Calculated properties

When unstrained CdSe (P63mc) is measured, the band gap is 1.8 eV (295 K). At the HSE06 level, wurtzite CdSe (-2.25% uniaxial deformation along [11-20], cell otherwise fixed) shows a calculated smallest direct gap of 1.550 eV.
According to optB88-vdW, AsSb3STe5 [R3m] has a calculated smallest direct gap of 0.277 eV.
At the HSEsol level, Rb2Ag2ThS4 [C2/m, no. 12] shows a calculated smallest direct gap of 2.322 eV.
According to AM05, Li2GeMoN4 [I-4] (+2% biaxial strain in the (001) plane, other dimensions held) has a calculated smallest direct gap of 1.518 eV.
According to GLLB-SC, SrCoO6Br [P312, no. 149] has a calculated smallest direct gap of 2.289 eV.
At the HSEsol level, GeSi2 [P3m1] (+2.4% uniaxial strain along [0001], other dimensions held) shows a calculated smallest direct gap of 1.942 eV.
According to LDA, Cs2PbCl4Br2 [I4/mmm, no. 139] (using the Cs2GeCl4Br2 cell parameters) has a calculated smallest direct gap of 0.253 eV.
Experimentally, LaOBr (P4/nmm) has a band gap of 5.35 eV (powder, diffuse reflectance). At the PBEsol+SOC level, LaOBr [P4/nmm, no. 129] shows a calculated smallest direct gap of 3.439 eV.
According to HSE06, ordered Hf0.5Zr0.5O2 [I-4m2, no. 119] ((001) plane strained biaxially by +1.5%, remaining dimensions unchanged) has a calculated smallest direct gap of 5.793 eV.
At the DD-r2SCANH level, Rb2NaAsBr2Cl4 [I4/mmm, no. 139] shows a calculated smallest direct gap of 5.089 eV.
At the HSE06+D3(BJ) level, Al2TeSe [R3m] shows a calculated smallest direct gap of 2.075 eV.
At the LDA level, ordered Ga0.75Al0.25P0.25As0.75 [R3m, no. 160] ((11-20) plane strained biaxially by +2.4%) (remark: doubtful: the result may owe much to the strain of another method's geometry) shows a calculated smallest direct gap of 0.291 eV.
At the PBEsol0 level, Cs2NaIrO6 [Fm-3m, no. 225] shows a calculated smallest direct gap of 2.190 eV.
At the LDA level, ordered In0.25Al0.75Sb0.25As0.75 [P3m1, no. 156] shows a calculated smallest direct gap of 0.481 eV.
In the lab, unstrained C (diamond, Fd-3m) shows a smallest direct gap of 7.3 eV. According to HSE06, diamond (C) (+2.4% uniaxial deformation along [111], cell otherwise fixed) has a calculated smallest direct gap of 6.387 eV.
Experiment gives SiC (cubic, F-43m) a smallest direct gap of 6.0 eV (300 K). At the r2SCAN0 level, 4H-SiC [P63mc] shows a calculated smallest direct gap of 5.405 eV.
According to DSH, Ba3B2Hf3O12 [P-62m, no. 189] has a calculated smallest direct gap of 6.965 eV.
At the HSE06 level, ordered Ta0.5Nb0.5AsO5 [Amm2, no. 38] (using the TaNbV2O10 cell parameters) shows a calculated smallest direct gap of 4.740 eV.
At the HSE06 level, dolomite CaMgC2O6 [R-3, no. 148] shows a calculated smallest direct gap of 7.635 eV.
According to HSE06, Sn2Ge3S2Te3 [Cm] (+1% uniaxial strain along [100], other dimensions held) has a calculated smallest direct gap of 0.841 eV, a ΔE vs. the undeformed cell of 0.339 meV atom⁻¹ and a uniaxial tensile stress (negative in compression) of 0.395 GPa.
At the HSE06 level, LiInAs [P-3m1] shows a calculated smallest direct gap of 0.476 eV.
At the DD-PBE0 level, FrRb2TaO4 [I-42m, no. 121] ((001) plane strained biaxially by +2%, remaining dimensions unchanged) shows a calculated smallest direct gap of 6.508 eV.
At the GW (G₀W₀@r2SCAN) level, Cs2CaCd2S4 [C2/m, no. 12] (using the Cs2CaCd2Se4 cell parameters) shows a calculated smallest direct gap of 3.351 eV.
According to r2SCAN+D4+SOC, MgSiPAs [I212121, no. 24] has a calculated smallest direct gap of 1.510 eV.
At the r2SCAN level, Ca2InIO6 [R3, no. 146] shows a calculated smallest direct gap of 2.076 eV.
According to DD-r2SCANH, Hf3GeO8 [Pmmm, no. 47] has a calculated smallest direct gap of 4.258 eV.
According to M05-2X, Cd2Be4SOTe4 [C2, no. 5] has a calculated smallest direct gap of 3.802 eV.
In the lab, GaAl2N3 (alloy, P63mc) shows a band gap of 4.87 eV (film, optical transmittance and reflectance). According to r2SCAN, GaAl2N3 [P3m1, no. 156] (1.5 GPa) has a calculated smallest direct gap of 3.591 eV.
At the HSE06 level, ordered AlP0.25As0.5Sb0.25 [I-42m, no. 121] (+3% uniaxial strain parallel to [100]) shows a calculated smallest direct gap of 1.717 eV, a ΔE vs. the undeformed cell of 5.289 meV atom⁻¹ and a uniaxial tensile stress (negative in compression) of 2.500 GPa.
According to DD-RSH-CAM, NaGaO2 [R-3m, no. 166] ((0001) plane strained biaxially by +2%) has a calculated smallest direct gap of 6.813 eV.
At the N12 level, AlPS2Se2 [P1, no. 1] shows a calculated smallest direct gap of 2.175 eV.
According to vdW-DF3-opt1, Pb4ZnS3Se2 [I4mm, no. 107] has a calculated smallest direct gap of 0.805 eV.